r²SCAN+D3(BJ) run on kaolinite H4Al2Si2O9 finished: unit-cell parameter a = 5.139 Å, lattice parameter b = 5.139 Å, cell parameter along the c axis = 7.300 Å, D_calc = 2.658 g/cm3, average distance from each atom to its closest neighbor = 1.334 Å, average spacing between neighboring layers = 7.037 Å [observed: a = 5.154 Å (1.5 K, neutron powder diffraction, on the paper's own axes), density = 2.6 g/cm³ (kaolinite, 298 K)]
r²SCAN run on ZrNiSi (No. 129) finished: unit-cell parameter a = 3.768 Å, cell parameter along the c axis = 6.376 Å, D_calc = 6.531 g/cm3, average distance from each atom to its closest neighbor = 2.493 Å, closest atom–atom distance = 2.365 Å